Crystal & Space group & Method & Result & measured \\
\hline
BiCdO2Br & Amm2 & r²SCAN+rVV10 & formation energy -1.30 eV per atom & - \\
Nd3HO4 & Pmma & r2SCAN meta-GGA & volume 14.6 Å³ per atom & - \\
LuCoSi & P63mc & r2SCAN meta-GGA & density 8.90 g/cm³; cohesive energy 5.16 eV/atom; states at Fermi level 0.58 per eV per atom & - \\
Ni2Ga3 & P-3m1 & DFT (PBE) & volume 14.2 Å³ per atom & volume = 13.89 Å³/atom (diffraction) \\
Cs2Ag2TiS4 & P42/mcm & r²SCAN+rVV10 & calculated band gap 1.74 eV & optical gap = 2.44 eV (at an unstated temperature, from optical measurements) \\
TiB2 & R-3m & DFT (PBE) & magnetic moment 0.00 μB per atom & - \\
α-CdSO4 & Pmn21 & HSE06 hybrid DFT & calculated least direct gap 5.57 eV & - \\
CaBeF4 & I41/a & r2SCAN meta-GGA & formation energy -3.89 eV per atom & - \\
CeIrPt2 & P4/mmm & r2SCAN meta-GGA & magnetic moment 0.00 μB per atom & - \\
FeRh2Zn & Fm-3m & r2SCAN meta-GGA & density 10.24 g/cm³; energy above competing phases -27 meV/atom; cohesive energy 4.65 eV/atom; states at Fermi level 0.37 per eV per atom & - \\
KMgFeTe3 & Cmcm & r2SCAN meta-GGA & largest atomic moment 3.50 μB; magnetisation 0.00 T; lead of parallel spins over the best other order -230 meV per magnetic atom & - \\
CaBe2N2 & I4/mcm & HSE06 hybrid DFT & calculated band gap 3.68 eV & - \\
YGa & Pnma & r2SCAN meta-GGA & density 5.53 g/cm³; energy above competing phases 5 meV/atom; cohesive energy 4.24 eV/atom; states at Fermi level 0.54 per eV per atom & - \\
ZrSnSe3 & R-3 & HSE06+D3 & calculated band gap 0.48 eV & ZrSnSe3 (orthorhombic needle-like phase, Pnma): band gap = 1.07 eV (powder, diffuse reflectance) \\
RbTlW2O8 & P-3m1 & HSE06 hybrid DFT & magnetic moment 0.00 μB per atom & - \\
(C12H8Cl)Cl & P-1 & HSE06+D3 & calculated least direct gap 3.58 eV; density 1.57 g/cm³ & - \\
Hf4Os7As6 & Im-3m & DFT (PBE) & density 15.05 g/cm³; energy above competing phases 169 meV/atom; cohesive energy 6.35 eV/atom; states at Fermi level 0.53 per eV per atom & - \\
Rb2MnCl4 & I4/mmm & DFT (PBE) & largest atomic moment 4.29 μB; magnetisation 0.00 T; lead of parallel spins over the best other order -73 meV per magnetic atom & ordered moment = 4.4 μB (tetragonal, for Mn, 4.2 K) \\
ZrNi4Al8 & I4/mmm & r2SCAN meta-GGA & density 4.96 g/cm³; energy above competing phases 161 meV/atom; cohesive energy 4.55 eV/atom; states at Fermi level 0.25 per eV per atom & - \\
CsAgF5 & P4/nmm & r²SCAN+rVV10 & calculated least direct gap 0.19 eV & - \\
Bi2CoFeO6 & P2/c & r²SCAN+U & density 7.42 g/cm³; energy above competing phases 62 meV/atom & - \\
BeNi3S4 & F222 & a learned potential, on a structure that the potential relaxed and DFT didn't & volume by a learned potential, on a structure that it relaxed and DFT didn't 18.71 Å³ per atom; formation energy by a learned potential, on a structure that it relaxed and DFT didn't -0.478 eV per atom; energy above rivals by a learned potential, on a structure that it relaxed and DFT didn't 202 meV per atom & - \\
Pd2InTe3 & R-3m & r2SCAN meta-GGA & ratio of the density of states at the Fermi level to its mean on the emptier side 0.040; mean density of states on the emptier side 0.45 per eV per atom & - \\
Ca2HgPb & Fm-3m & HSE06 hybrid DFT & calculated band gap 0.00 eV & - \\